First-principles data

crystal; symmetry; case; theory; remark; result; experiment
wadsleyite (Mg2SiO4); -; -; DD-r2SCANH; -; excess of the least direct gap over the band gap by DD-r2SCANH 0.00 eV; -
SnCo2As; No. 14; -; r2SCAN+rVV10; -; "density 8.99 g/cm³; energy above competing phases 3 meV/atom; cohesive energy 4.24 eV/atom; states at Fermi level 0.13 per eV per atom"; -
Al2Ga4MnTa; No. 123; -; r2SCAN meta-GGA; -; "density 7.84 g/cm³; energy above competing phases 106 meV/atom; cohesive energy 3.86 eV/atom; states at Fermi level 0.18 per eV per atom"; -
Heusler SnMnNi2; -; -; r2SCAN meta-GGA; -; energy of formation -0.24 eV per atom; formation enthalpy -118.8 kJ/mol (298 K, direct reaction calorimetry)
Th2NaS3; No. 164; -; r2SCAN meta-GGA; -; energy of formation -1.95 eV per atom; -
GaSc2N; No. 194; -; r2SCAN meta-GGA; -; energy of formation -1.34 eV per atom; -
NiMgLiSb (111) surface; No. 216; -; RPBE; -; adsorption energy of H by RPBE -0.42 eV; -
PtNi3 (001) surface; No. 10; slab: large; r2SCAN meta-GGA; -; adsorption energy of O by r2SCAN 1.14 eV; -
Ir4NdCsSi4; No. 123; -; r2SCAN, from the Fermi surface; -; mean plasma frequency 2.96 eV; -
Mg2Li4GeSi3Te4S8; No. 1; -; r2SCANh; -; volume 24.1 Å³ per atom; -
AlMn5V4; No. 83; -; r2SCAN meta-GGA; -; volume 13.4 Å³ per atom; -
KO2; No. 71; -; r2SCAN meta-GGA; the magnetic order is undecided; "largest atomic moment 0.32 μB; magnetisation 0.23 T; lead of parallel spins over the best other order 3 meV per magnetic atom"; -
Cu13O7; No. 12; -; r2SCAN+U+rVV10; -; "shear modulus 7 GPa; Young's modulus 20 GPa"; -
NbNiSr2O6; No. 87; -; r2SCAN+U; -; "density 5.82 g/cm³; energy above competing phases 8 meV/atom; states at Fermi level 0.09 per eV per atom"; -
BeCu2SiTe4; No. 7; -; HSE06 hybrid DFT; -; net moment 0.00 μB per atom; -
In2Fe5Ti6; No. 166; -; r2SCAN meta-GGA; -; "largest atomic moment 2.66 μB; magnetisation 0.21 T; size of the spin polarisation at Fermi level 15 %"; -
BaTi30Mo6N39; P-31m; -; r2SCAN meta-GGA; -; "density 5.70 g/cm³; energy above competing phases 74 meV/atom; cohesive energy 6.38 eV/atom; states at Fermi level 0.26 per eV per atom"; -
LiAsF6; R-3; -; r2SCAN meta-GGA; -; "hole self-trapping energy 1.86 eV; depth of the self-trapped hole's level 4.66 eV; hole hopping barrier 0.20 eV"; -
PbLi2TeO6; No. 148; -; r2SCAN+rVV10; -; "density 6.68 g/cm³; energy above competing phases 19 meV/atom; cohesive energy 4.08 eV/atom"; -
BaCa3Te2Se2; P4/nmm; -; r2SCAN+rVV10; -; net moment 0.00 μB per atom; -
Mg6GeO8; No. 225; -; HSE06 hybrid DFT; -; net moment 0.00 μB per atom; -
CaTa2O6; P42/mnm; -; r2SCAN meta-GGA; -; bulk modulus 189 GPa; -
InZnY3CaSe8; No. 31; -; HSE06 hybrid DFT; -; "calculated least direct gap 2.77 eV; calculated band gap with spin-orbit coupling 2.60 eV"; -
SnPbCs4Ge2; No. 82; -; r2SCAN+rVV10; -; "shear modulus 8 GPa; Young's modulus 20 GPa"; -
BaIr4Bi12; Im-3; (110) surface; r2SCAN meta-GGA; -; surface energy 0.68 J/m²; -
MoV2O8; No. 35; -; r2SCAN+rVV10; -; energy of formation -2.31 eV per atom; -
CaMoO3; Pnma; -; r2SCAN+U; -; bulk modulus 178 GPa; -
SeS3; No. 4; -; r2SCAN meta-GGA; -; volume 30.2 Å³ per atom; -
Ge2SeS; No. 31; -; r2SCAN+rVV10; -; volume 22.4 Å³ per atom; -
zinc-blende GaN; -; -; DD-RSH-CAM with spin-orbit coupling; -; calculated excess of the least direct gap over the band gap by DD-RSH-CAM 0.00 eV; -
K6Ta4O13; P4/mmm; -; HSE06 hybrid DFT; -; calculated band gap 1.17 eV; -
MgSr20Ba6O26; No. 8; -; r2SCAN meta-GGA; -; net moment 0.00 μB per atom; -